Computed values

[B3PW91] SnSSe (No. 186): calculated band gap Eg = 1.62 eV [measured: SnSSe (alloy, P-3m1): band gap = 1.59 eV (nanostructure, diffuse reflectance)]
[WC] Ga2S3 (Imm2), at 4 GPa: calculated band gap Eg = 1.44 eV [measured: Ga2S3 (α, monoclinic, Cc) at ambient pressure: optical gap = 3.44 eV]
[PBE0] Hg3S2Se (No. 156) (remark: doubtful: the run may have ended in a false, metastable or unconverged electronic or spin state): calculated band gap Eg = 0.00 eV
[HSE06] VZn4N4 (No. 215), at 10 GPa: calculated band gap Eg = 0.00 eV
[HSE06] BiAlO3 (R3m): calculated band gap Eg = 3.91 eV
[PBE0] cubic perovskite AlYO3: calculated band gap Eg = 5.10 eV
[LDA] InAl5N6 (No. 12): calculated band gap Eg = 3.16 eV
[GW (G0W0@PBE)] CuAu-type GaInP2: calculated band gap Eg = 1.34 eV [measured: GaInP2 (phase not stated): band gap = 1.8 eV]